Within r²SCAN, NiIn₂ [Fm-3m] is found to have a highest Gamma-point phonon wavenumber of the calculated cell of 197.6 cm-1.
Within GGA-PBEsol, SrMoF6 [C2/m] (-0.75% biaxial strain in the (100) plane) is found to have a maximum first-shell F–neighbour separation r_max of 1.964 Å and an ε⊥ (normal to the (100) plane) of 2.494 %.
Within GGA-PBEsol, defect chalcopyrite MnGa₂S₄ is found to have a magnetization M of 0.71 Bohr magnetons per atom.
TiPd₂ [I4/mmm] (+2% strain applied along the [100] axis) was studied in LDA, where its density of electronic states g(E) within roughly 0.2 eV on either side of the Fermi level equals 0.597 states/eV per atom, its ⟨vF⟩ equals 3.540 10⁵ m/s and its uniaxial stress (tension positive) equals -3.003 GPa.
Within WC, LiScPtSi [F-43m] (-1% biaxial strain in the (001) plane) is found to have a calculated minimum direct energy gap of 1.631 eV.
Within GGA-PBEsol, BaSBr [Immm] (remark: doubtful) is found to have a harmonic average of the effective mass of holes over crystal directions of 3.036 mₑ.
HgIn₂Te₄ [P-42m] was studied in PET-OMAD-S (machine-learned potential), where its volume per atom equals 34.6 A^3/atom. When HgIn2Te4 (I-4) is measured, the volume is 33.81 Å³/atom (diffraction).
Within RPA@r2SCAN, Ca2PH [P-3m1] is found to have an E_f of -0.71 eV atom⁻¹.
K₂CdBrCl₃ [Cm] was studied in r²SCAN, where its electron effective mass equals 0.43 mₑ.
K₂Na₂SiO₄ [C2/m] was studied in r2SCAN+D3(BJ), where its lowest zone-center optical phonon frequency (negative if imaginary) equals -309.8 cm-1.
ordered Cd₀.₂₅Hg₀.₂₅Zn₀.₅Se [Cm] was studied in Stillinger-Weber (force field), where its lowest zone-center optical phonon frequency (negative if imaginary) equals 60.14 cm-1.
Ca₂OS [R-3m] was studied in LDA, where its electron effective mass equals 0.48 mₑ.
CsNaS [P-6m2] was studied in r2SCAN+D3(BJ), where its volume per atom equals 31.8 A^3/atom. Experimentally, CsNaS (P4/nmm) has a volume of 30.43 Å³/atom (diffraction).
Within r²SCAN, SrCaZn [P4/nmm] is found to have a density of electronic states g(E) within roughly 0.2 eV on either side of the Fermi level of 1.073 states/eV per atom.
Fr₂TlInI₆ [Fm-3m] was studied in r²SCAN, where its density ρ equals 5.215 g cm⁻³, its mean nearest-neighbour distance equals 3.266 Å, its cell length a equals 12.48 Å and its I-site bond distance averaged over the first neighbor shell equals 2.931 Å.
ordered Hf₀.₅Zr₀.₅Al₂ [F-43m] was studied in PET-MAD-S 1.6 (machine-learned potential), where its lowest zone-center optical phonon frequency (negative if imaginary) equals 146.6 cm-1.